First-principles data

Calculations on a 2D sheet of P1 S3 Ti1 (R-3) (3-layer-thick film) with DFT (r2SCAN) (remark: doubtful: it includes the strain energy of another functional's geometry) yield a cleavage energy Ecl of 0.0 J m⁻². With DFT-PBE, we obtain for a Ga atom occupying a Ge lattice site (site 1 of 2) in Ge1 N4 Si1 Sn1 (Pm) (sublattice concentration 1/4) a lattice parameter a of 8.241 angstrom, a cell length b of 3.152 angstrom, a c of 8.315 angstrom, a mean dopant-site bond length (CN = 4) of 1.907 angstrom and a volumetric strain based on volume per atom of 0.993 %. Calculations on a sheet of H2Al2SO3 with DFT-PBE yield a calculated band-gap energy of 1.6 eV. Calculations on the (10-10) facet of La1 Na1 Te2 (R-3m) (7.9 Å slab) with DFT (r2SCAN) yield a mean nearest-neighbour (NN) spacing of 3.091 angstrom, a film thickness t from the outermost nuclear positions of 7.073 angstrom and a shortest interatomic distance of 3.017 angstrom. With DFT-PBEsol, we obtain for the (11-20) facet of Co1 Ni1 Si4 (R-3m) (3.8 Å slab) a γ_surf of 1.7 J m⁻². Calculations on an Au atom occupying a Pd lattice site (11-fold site) in Ge1 Pd6 Si2 (P31m) (sublattice concentration 1/18) with DFT-PBEsol yield a DOS near EF (about ±0.4 eV) of 0.177 states/eV per atom. Calculations on an O atom occupying a N lattice site (site 1 of 2) in In1 N3 Sc2 (Immm) (in-plane biaxial strain of +2.4%, (001) orientation (pseudocubic {110}), 1-in-15 substitution) with DFT-PBEsol yield a lattice parameter a of 3.297 angstrom, a cell length b of 4.648 angstrom, a c of 9.476 angstrom, a mean dopant-site bond length (CN = 6) of 2.356 angstrom and a volumetric strain based on volume per atom of 0.180 %. Calculations on a neutral vacant Nb site in WC-type niobium(III) nitride (P-6m2) (in the nitrogen-rich limit, using a cell of 36 atoms) with DFT (LDA) yield a defect formation energy of 0.8 eV. Calculations on the (100) facet of Al1 As5 In4 (I-4m2) (6.4 Å slab) with DFT (r2SCAN) yield an ionization potential (IP) of 5.1 eV. With PBE+D3(BJ), we obtain for the (11-20) facet of sodium bismuth disulfide (R-3m) (4.1 Å slab) an ionization potential (IP) of 4.6 eV. Calculations on the (10-10) facet of Mg1 O2 Zn1 (R-3m) (3.5 Å slab) with DFT-PBEsol yield a calculated band-gap energy of 1.5 eV. Measurements on Mg0.5Zn0.5O (alloy) find a band gap of 4.5 eV (film, metastable solid solution). With PET-MAD-S 1.6 (machine-learned potential), we obtain for a neutral Ge vacancy in Si7Ge (Cm) (32-atom cell, Si-rich) a defect formation energy of 3.5 eV. Calculations on Cd3 Se4 Zn1 (Cm) with DFT-PBEsol yield an E_form of -0.6 eV per atom. Calculations on Hf7TiC5 (Cm) with DFT (r2SCAN) yield a calculated band-gap energy of 0.0 eV. Calculations on the (110) surface of zinc-blende GaP (F-43m) (5.8 Å film) with DFT (LDA) yield a conduction band minimum below the vacuum level of 5.3 eV. As measured, the (110) surface of GaP (F-43m) has an electron affinity of 3.74 eV ((110) face, photoemission ionisation energy less the band gap). With MACE-MPA-0+D3(BJ) (machine-learned potential), we obtain for Ga1 O3 Sc1 (R3c) a highest Γ-point phonon frequency of the simulation cell of 645.7 cm-1. Calculations on a neutral vacant Mg site in wurtzite magnesium telluride (36-atom supercell) with AM05 yield a M_tot per cell of 2 μ_B and a largest single-site spin moment (m_max) of 0.363 μ_B. Calculations on the (101) facet of Ni2 S2 Tl1 (I4/mmm) (10.7 Å slab) with DFT-PBEsol yield a γ_surf of 0.5 J m⁻². Calculations on the (100) facet of Ge4 Ta1 W1 (Cmmm) (4.7 Å slab) with WC yield a DOS near EF (about ±0.2 eV) of 0.774 states/eV per atom. Calculations on As1 Ga4 In1 P4 (I-4) with GFN1-xTB (tight binding) yield an isotropic aggregate VS of 2.894 km/s and a Debye characteristic temperature from elastic data of 337.1 K. With MACE-MPA-0 (machine-learned potential), we obtain for a neutral Zn antisite on the Mg site in Hg1 Mg2 O4 Zn1 (P4/mmm) (32-atom supercell, elemental reference states) a defect formation energy of 2.8 eV. Calculations on Ga3 K1 Na1 (I4/mmm) with PET-MAD-S 1.6 (machine-learned potential) yield a compression modulus of 31 GPa. With optB88-vdW, we obtain for the (100) facet of zirconium titanate (Pmn2_1) (3.9 Å slab) an ionization potential (IP) of 7.8 eV. Calculations on an In atom occupying a Si lattice site (next to 4 Ge) in Ge1 Si1 (P-6m2) (x_In = 25%) with DFT (r2SCAN) (remark: doubtful) yield a M_tot per cell of 0.306 μ_B and a largest single-site spin moment (m_max) of 0.121 μ_B. With DFT (r2SCAN), we obtain for KSbS2 (C2/c) a direction-averaged optical dielectric constant of 5.065 and a directionally averaged long-wavelength refractive index of 2.251. With DFT-PBE, we obtain for a neutral Zn vacancy in Mg2Cu3Zn (R-3m) (24-atom cell, from the pure elements) a defect formation energy of 1.2 eV. Calculations on In2AsSb (P3m1) with DFT-PBE yield a lattice parameter a of 4.526 angstrom and a c of 7.448 angstrom. Calculations on the (110) facet of Au4 V1 (I4/m) (13.6 Å slab) with DFT (LDA) yield a DOS near EF (about ±0.2 eV) of 1.024 states/eV per atom, a DOS spin polarization near EF of 55.63 % and a largest single-site spin moment (m_max) of 1.816 μ_B. With DFT-PBEsol, we obtain for a neutral vacant Hf site in Hf3 N8 Si3 (R3) (28-atom supercell) an average outward breathing displacement of the defect's nearest neighbours of 0.054 angstrom and a largest displacement of a host atom of 0.384 angstrom. With MACE-MPA-0 (machine-learned potential), we obtain for tungsten monocarbide (P6_3/mmc) a volume of 10 A^3/atom. When WC (P-6m2) is measured, the volume is 10.38 Å³/atom (diffraction). With DFT (LDA), we obtain for a sheet of BP (P-6m2) (1 layer) a conduction band minimum below the vacuum level of 4.5 eV. With DFT (r2SCAN), we obtain for a Sn atom occupying a Ge lattice site in Ge1 Li1 Na1 O6 Te1 (R3) (sublattice concentration 1/4) a calculated largest gap near EF of 3.755 eV and a calculated occupied-unoccupied gap of 3.755 eV.